First-principles data

* NiAuSn4 [P4/mmm]: r2SCAN meta-GGA volume 22.7 Å³ per atom
* AgScGeO4 [I-4]: WC volume 16.1 Å³ per atom
* Cs2GeCl5I [I4mm], -0.75% biaxial strain in the (110) plane: PET-OMAD-S (machine-learned potential) volume 31.4 Å³ per atom
* copper(I) tetracyanoborate [P-43m], +1.2% biaxial strain in the (111) plane: r2SCAN meta-GGA volume 15.7 Å³ per atom
* PtSSe [R-3m]: HSE06+D3(BJ) volume 18.8 Å³ per atom
* GeSi3 [Cmcm]: GFN1-xTB (tight binding) volume 22.6 Å³ per atom
* LaMo2C2 [I4/mmm]: r2SCAN meta-GGA volume 15.2 Å³ per atom
* Cu2HgSnSe3Te [Cm], -1% biaxial strain in the (010) plane: DFT-LDA volume 25.1 Å³ per atom
* gallium(III) arsenide: MS-B86bl volume 23.5 Å³ per atom [lab value: volume = 22.59 Å³/atom (diffraction)]
* NaMnCl3 [R-3], +3% biaxial strain in the (11-20) plane: r2SCAN meta-GGA volume 24.0 Å³ per atom [lab value: unstrained NaMnCl3 (R-3): volume = 23.36 Å³/atom (diffraction)]
* AuRh3 [P-6m2]: r2SCAN meta-GGA volume 14.8 Å³ per atom
* InGa4P2As3 [R3m], +1.2% biaxial strain in the (0001) plane: MACE-MPA-0 (machine-learned potential) volume 24.1 Å³ per atom